Computed values

Compound, Space group, System, Theory, Remark, Result, observed
Sr3RhC3N3, "P63/m, hexagonal", -, "strained cells' levels (r2SCAN, without spin-orbit coupling)", -, holes' deformation potential 2.1 eV, -
In5CuS8, "F-43m, cubic", -, HSE06, -, calculated least direct gap 1.25 eV, "In5CuS8 (alloy, Fd-3m): smallest direct gap 1.62 eV (300 K, photoresponse edge of a surface barrier)"
BeAg2GeSe4, "I-4, tetragonal", -, r2SCAN, -, calculated band gap 1.1 eV, -
HgHf2, "I4/mmm, tetragonal", -, r2SCAN, -, shear modulus 56 GPa; Young's modulus 146 GPa, -
RuDyB2, "Pnma, orthorhombic", -, isotropic Eliashberg theory in r2SCAN, -, superconducting temperature by isotropic Eliashberg theory 19.9 K, -
Sr4As2O, "I4/mmm, tetragonal", -, r2SCANh, -, net moment 0.0 μB per atom, -
ZnTi3O, "P4/mbm, tetragonal", (201) surface, PBEsol, -, surface energy 2.1 J/m², -
Hf2Sn, Pnma, -, r2SCAN+rVV10, -, width of the hyperbolic range of photon energy 0.00 eV; chroma C* 3; lightness L* 77; redness a* 0.00; yellowness b* 3; least plasma energy over polarisations 2.01 eV, -
Al3FeMn2, "P4/mmm, tetragonal", -, "r2SCAN, for the best-conducting or the mean polarisation", above a zero of ε1 at 3.00 eV that is too damped to count, energy of the lowest plasmon for the best-conducting or the mean polarisation 18.05 eV, -
MgBe2As2, P-3m1, "gap: own, wavelength: 365, pitch: 164, height: 292", "Meep, on r2SCAN", -, efficiency of a flat lens's zone at 365 nm 18.9 %, -
TaTi, "P4/nmm, tetragonal", -, PBEsol, -, volume 17 Å³ per atom, -
Zn3HgSe4, "Pmn21, orthorhombic", (230) surface, r2SCAN+rVV10, -, surface energy 0.4 J/m², -
Sn4Sb3, R-3m, -, rev-vdW-DF2, -, calculated band gap 0.0 eV, -
scheelite-type TcNaO4, -, -, r2SCAN, -, shear modulus 16 GPa; Young's modulus 41 GPa, -
Pd3RbO6, "C2/m, monoclinic", -, r2SCANh, -, energy of formation -0.7 eV per atom, -
Fe6CuInN2, Fm-3m, -, r2SCAN, the magnetic order is undecided, largest atomic moment 2.33 μB; magnetisation 1.48 T; size of the spin polarisation at Fermi level 81 %; lead of parallel spins over the best other order 1.6 meV per magnetic atom, -